DFT results

| crystal | symmetry | case | functional | result | measured |
|---|---|---|---|---|---|
| LaAu2ZnSi | I-4m2, tetragonal | - | DFT (PBEsol) | lowest optical phonon at the zone centre (negative if imaginary) 42.22 cm⁻¹ | - |
| PtAu3 | Pmmm, orthorhombic | - | HISS | volume 17 Å³ per atom | - |
| ordered GaTe0.5Se0.5 | R3m, rhombohedral | +3% biaxial strain in the (0001) plane | HSE03 | calculated smallest direct gap 0.711 eV | GaTe0.5Se0.5 (alloy, monoclinic, C2/m): band gap 1.8 eV (nanostructure, photoluminescence) |
| Nb4AlSiC2 | P-6m2, hexagonal | - | DFT (PBEsol) | elastic constant C33 303.5 GPa; elastic constant C44 169.2 GPa; Poisson's ratio (Hill average) 0.260; longitudinal speed of sound in a polycrystal 7.223 km/s; transverse speed of sound in a polycrystal 4.114 km/s; elastic Debye temperature 565.1 K | - |